Computed values

formula, symmetry, system, functional, remark, net magnetic moment [μB/atom], lab value
Mn2TiSnO6, R3, on the lattice of Mn2ZrSnO6, PBE+U, -, 0.00, -
Sr2MnVO6, P4/mmm, at 4 GPa, GGA-PBE, -, 0.27, -
Ba₂LaRuO₆, C2/m, under 5 GPa pressure, RPBE, -, 0.30, -
Sr2IrNiO6, I4/m, at 16 GPa, optB88-vdW, -, 0.35, -
MnCd₂S₃, I4̄m2, -, r2SCAN+rVV10, -, 0.00, -
AuFeP, P6̄2m, -, GGA-PBE, -, 0.87, -
B20 MnSi, P213, +1% biaxial strain in the (001) plane, GGA-PBE, -, 0.49, "unstrained MnSi (cubic B20, P213): saturation moment per atom 0.2 μB (single crystal, SQUID magnetometry)"
MnFe₂Ni, Pmmm, -, LDA (VWN), doubtful, 0.54, -
MnCoPd₂, Pmmm, -, LAK, -, 1.67, -
Mn₂FeSSe₂, P3m1, -, GGA-PBEsol, -, 1.65, -
Rb₂CrF₆, Fm3̄m, "under biaxial strain of +3% in the (001) plane, other dimensions fixed", GGA-PBEsol, -, 0.22, -
Na4CuPdF8, P-1, -0.8% biaxial strain in the (100) plane, GGA-PBEsol, -, 0.07, -
IrLi₃N, Pm3̄m, -, GGA-PBE, -, 0.28, -
cubic perovskite SrCoO₃, -, biaxially strained by -0.8% in the (001) plane, GGA-PBE, -, 0.52, "unstrained SrCoO3 (cubic perovskite, Pm-3m): saturation moment per atom 0.5 μB"
Sr₃Fe₂O₅Br₂, I4/mmm, biaxially strained by +1% in the (001) plane, PBE+D3(BJ), not the ground state, 0.66, -
Fe2PtNi9, Cmmm, +0.8% uniaxial strain along [100], GGA-PBEsol, -, 0.95, -